At the GGA-PBE level, c-Si shows a volume per atom of 20.4 Å^3/atom. As measured, it has a volume of 20.02 Å³/atom (298 K, diffraction). According to RPBE, tetragonal intermetallic TiWIrCu (No. 99) has a volume per atom of 14.9 Å^3/atom. According to GGA-PBEsol, chalcopyrite CuAlSe₂ (No. 122) has a volume per atom of 21.3 Å^3/atom. In the lab, it shows a volume of 21.54 Å³/atom (diffraction). At the GGA-PBEsol level, trigonal HfZrTi₂Nb₂N₆ (No. 156) ((0001)-plane biaxial strain: -2.4%) shows a volume per atom of 10.2 Å^3/atom. According to GGA-PBE, CsAgF3 (I4/mcm) (-3.6% biaxial strain in the (100) plane) has a volume per atom of 18.3 Å^3/atom. In experiments on unstrained CsAgF3 (I4/mcm), the volume is 17.94 Å³/atom (diffraction). According to SevenNet-l3i5 (machine-learned potential), Heusler Co2MnGa (Fm-3m) has a volume per atom of 11.7 Å^3/atom. According to revTPSS, monoclinic BeCd₄Se₂Te₃ (No. 8) has a volume per atom of 29.8 Å^3/atom. According to GGA-PBEsol, SrHfZn6Ge3 (P-6) (-0.8% biaxial strain in the (0001) plane) has a volume per atom of 17.3 Å^3/atom. According to PET-OMat-S (machine-learned potential), trigonal Zr₃Ti₃C₄ (zirconium titanium carbide) (No. 156) has a volume per atom of 14.2 Å^3/atom. At the GGA-PBE level, B2 TiRu (external pressure of 4.5 GPa) shows a volume per atom of 14.4 Å^3/atom. In experiments on TiRu (Pm-3m) at ambient pressure, the volume is 14.42 Å³/atom (diffraction). According to r²SCAN+SOC, β-HgS has a volume per atom of 26.0 Å^3/atom. As measured, it has a volume of 25.05 Å³/atom (diffraction). At the PET-OMat-S (machine-learned potential) level, trigonal intermetallic Co₂Cu (No. 164) shows a volume per atom of 11.2 Å^3/atom. At the r²SCAN level, orthorhombic ZrTi₂N₃ (zirconium titanium nitride) (No. 71) ((001)-plane biaxial strain: +1%) shows a volume per atom of 10.6 Å^3/atom. At the GGA-PBE level, trigonal InGa₃Al₂As₆ (indium gallium aluminum arsenide) (No. 156) shows a volume per atom of 24.6 Å^3/atom. At the PET-OMAD-S (machine-learned potential) level, orthorhombic InAl₃Sb₄ (indium aluminum antimonide) (No. 25) shows a volume per atom of 30.3 Å^3/atom. According to GGA-PBEsol, PtCuNi (F-43m) has a volume per atom of 14.2 Å^3/atom. According to MACE-MPA-0 (machine-learned potential), cubic SrPb₂TeO₆ (No. 225) has a volume per atom of 16.0 Å^3/atom. According to r²SCAN, 2H-CuInO₂ (No. 194) has a volume per atom of 13.7 Å^3/atom. Measurements on CuInO2 (R-3m) find a volume of 13.60 Å³/atom (diffraction). According to GGA-PBEsol, rhombohedral ScNbC₂ (scandium niobium carbide) (No. 166) has a volume per atom of 11.5 Å^3/atom. At the GFN1-xTB (tight binding) level, trigonal InGa₂N₃ (indium gallium nitride) (No. 156) shows a volume per atom of 14.2 Å^3/atom. According to PET-OMat-S (machine-learned potential), tetragonal NdBC (No. 107) has a volume per atom of 17.3 Å^3/atom. According to GGA-PBEsol, orthorhombic SnGe₃SSe₃ (No. 25) (+1.5% [001] uniaxial strain) has a volume per atom of 22.5 Å^3/atom. At the GGA-PBE level, Ga3Al3AsP5 (P1) (at 1 GPa) shows a volume per atom of 21.0 Å^3/atom. At the MACE-MPA-0 (machine-learned potential) level, wurtzite BN shows a volume per atom of 5.9 Å^3/atom. When BN (F-43m) is measured, the volume is 5.91 Å³/atom (diffraction). According to SevenNet-l3i5 (machine-learned potential), NaCl-type SmO (external pressure of 12 GPa) has a volume per atom of 14.2 Å^3/atom. In experiments on SmO (Fm-3m) at ambient pressure, the volume is 15.52 Å³/atom (diffraction). According to DFT-LDA, tetragonal Sr₂AlNbO₆ (strontium aluminum niobium oxide) (No. 123) has a volume per atom of 11.6 Å^3/atom. According to rev-vdW-DF2, TiMo2WTe8 (Pmm2) (+3% biaxial strain in the (010) plane) has a volume per atom of 26.6 Å^3/atom. According to MACE-MPA-0 (machine-learned potential), rhombohedral intermetallic Nd₂Li₃Ag (No. 166) has a volume per atom of 23.7 Å^3/atom. According to PET-MAD-S 1.6+D3(BJ) (machine-learned potential), rhombohedral Cd₂STe (No. 160) has a volume per atom of 29.4 Å^3/atom. At the DFT-LDA level, orthorhombic CsLuSeTe (No. 25) shows a volume per atom of 43.0 Å^3/atom. According to PET-OMat-S (machine-learned potential), monoclinic Ni₄PtGe₃ (nickel platinum germanide) (No. 6) has a volume per atom of 13.3 Å^3/atom. At the non-SCC DFTB (tight binding) level, quartz (SiO₂) (No. 154) ((0001)-plane biaxial strain: -1%) shows a volume per atom of 12.1 Å^3/atom. Experiment gives unstrained SiO2 (P3121) a volume of 12.56 Å³/atom (diffraction).